Computed values

Formula & Symmetry & System & Functional & Remark & Result & expt. \\
\hline
Zr$_3$TiSe$_8$ & Cmmm, orthorhombic & ε_[010] = +3%, uniaxial & hybrid DFT (HSE06) & - & atomic volume 26 A^3/atom & - \\
TiCoAl2 & P4/mmm & - & DFT-PBEsol & - & C$_{13}$ 114.0 GPa; C$_{33}$ 194.4 GPa; C$_{44}$ 131.1 GPa; polycrystalline Poisson's ratio ν (Hill average) 0.244; longitudinal acoustic velocity (polycrystalline average) 7.344 km/s; polycrystalline shear wave velocity 4.274 km/s & - \\
Cr5B3 & I4/mcm & -1.5% biaxial strain in the (001) plane & DFT (r2SCAN) & - & atomic volume 9 A^3/atom & unstrained Cr5B3 (I4/mcm): volume 9.18 Å³/atom (diffraction) \\
HfNi$_4$Zn$_2$Ge & P4/mmm, tetragonal & - & DFT (r2SCAN) & - & density ρ 10.03 g cm⁻³; nearest-neighbor distance averaged over all atoms 2.513 Å; unit-cell edge length a 4.113 Å; length of lattice vector c 6.037 Å; mean Ni-site bond distance (CN = 14) 2.721 Å & - \\
In$_2$B$_3$N$_5$ & I$\bar{4}$m2, tetragonal & - & SCAN+rVV10 & - & calculated lowest direct bandgap 0.855 eV & - \\
Ba$_2$SrY$_3$Ag$_3$Sn$_3$ & Imm2, orthorhombic & under biaxial strain of +2% in the (100) plane & DFT (r2SCAN) & - & maximum first-shell Sr–neighbour separation r$_{max}$ 3.344 Å; (100) out-of-plane strain -1.846 % & - \\
P$_2$WO$_6$ & C2/m, monoclinic & - & DFT-PBEsol & doubtful & electron effective mass m* 0.65 m_0 & - \\
IrCu6 & Fmmm & - & DFT-PBEsol & - & formation energy per atom 0.1 eV atom⁻¹ & - \\
K2S3 & Cmc21 & +2.4% uniaxial strain along [100] & DFT-PBEsol & - & strain energy 1.347 meV/atom; uniaxial normal stress (compression negative) 0.729 GPa & - \\
FeCo$_3$Pt & P2$_1$/m, monoclinic & at 12 GPa & PBEsol+DMFT & - & calculated energy band gap 0.0 eV & - \\
BaCrPO$_6$ & P312, trigonal & - & hybrid DFT (HSE06) & - & largest single-site spin moment (m$_{max}$) 1.245 μ_B & - \\
ferroelectric LiTaO3 & R3c & +2% uniaxial strain along [1-100], other dimensions held & hybrid DFT (HSE06) & - & electron effective mass m* 0.85 m_0 & - \\
Cu$_8$Al$_3$ & C2/m, monoclinic & - & DFT-PBEsol & - & N(E) within ~0.4 eV of E$_F$ 0.274 states/eV per atom & - \\
Zr$_2$Hf$_2$C$_3$N & R$\bar{3}$m, rhombohedral & - & DFT (r2SCAN) & - & formation energy per atom -1.4 eV atom⁻¹ & - \\
MgGa$_2$SnN$_4$ & Pmm2, orthorhombic & - & SevenNet-l3i5 (machine-learned potential) & without LO-TO splitting & highest optical phonon frequency at Γ 680 cm^-1 & - \\
UCr4C4 & I4/m & - & DFT (r2SCAN) & - & bulk modulus 238 GPa & - \\
Sn$_4$Zn$_4$Te$_3$Se$_5$ & Cm, monoclinic & - & BEEF-vdW & doubtful: it includes the strain energy of another functional's geometry & ΔE relative to the Cmm2 ordered structure (58% unlike pairs) -5.391 meV/atom & - \\
NaAgBaMnV$_2$O$_8$ & P3m1, trigonal & - & hybrid DFT (HSE06) & - & largest single-site spin moment (m$_{max}$) 4.502 μ_B & - \\
CF$_5$NS$_2$ & P$\bar{1}$, triclinic & under biaxial strain of +2% in the (100) plane & r2SCAN+D3(BJ) & - & calculated lowest direct bandgap 3.572 eV & - \\
Li$_3$MgIr$_4$Zn$_4$ & Cm, monoclinic & - & hybrid DFT (HSE06) & - & N(E) within ~0.4 eV of E$_F$ 0.451 states/eV per atom & - \\
SnSi$_7$C$_2$Ge$_6$ & R3m, rhombohedral & - & DFT (r2SCAN) & - & atomic volume 19 A^3/atom & - \\
Mo$_4$AgGeC$_2$ & P$\bar{6}$m2, hexagonal & - & MACE-MPA-0 (machine-learned potential) & - & bulk modulus 175 GPa & - \\
VRhCoIr & Pmmm & -1.6% biaxial strain in the (001) plane & DFT-PBEsol & - & N(E) within ~0.2 eV of E$_F$ 0.617 states/eV per atom; average Fermi velocity 4.147 10⁵ m/s; strain energy 11.37 meV/atom; direction-averaged in-plane stress σ$_{ip}$ (positive for tension) -9.217 GPa & - \\
Ir$_3$PtPd$_3$Al & C2/c, monoclinic & - & DFT (r2SCAN) & - & formation energy per atom -0.1 eV atom⁻¹ & - \\
MgCd$_4$Zn$_3$S$_8$ & P3m1, trigonal & ε_[0001] = +0.8%, uniaxial & MACE-MPA-0 (machine-learned potential) & - & strain energy 0.392 meV/atom; uniaxial normal stress (compression negative) 0.670 GPa & - \\
Re$_3$S$_3$Se$_2$Te & P3m1, trigonal & - & rev-vdW-DF2 & - & magnetic moment 0.1 Bohr magnetons per atom & - \\
TaTi$_3$O$_8$ & R$\bar{3}$, rhombohedral & - & hybrid DFT (HSE06) & - & atomic volume 10 A^3/atom & - \\
Hf6ZrTiO2 & P4/mmm & - & r2SCAN+D3(BJ) & - & atomic volume 18 A^3/atom & - \\
Se (selenium) & P2$_1$, monoclinic & - & HSE06+D3(BJ) & - & calculated lowest direct bandgap 0.936 eV & Se (P3221): smallest direct gap 1.95 eV (at an unstated temperature) \\
AlSr$_2$NbO$_6$ & P4/mmm, tetragonal & - & mBJ & - & hole conductivity effective mass (directional harmonic mean) 1.458 m_0 & - \\
Ba$_6$NiAu & P$\bar{3}$1c, trigonal & - & BEEF-vdW & - & atomic volume 52 A^3/atom & - \\
FeSi-type RuGe & - & [001] axis strained by +1.5%, remaining dimensions unchanged & DFT-PBEsol & - & energy at which optical absorption first reaches 10 per micrometre 0.320 eV; R at 589 nm 52.95 %; refractive index at 589 nm 4.269; 589 nm extinction coefficient 2.920; refractive index at 193 nm 2.196; 193 nm extinction coefficient 2.922 & - \\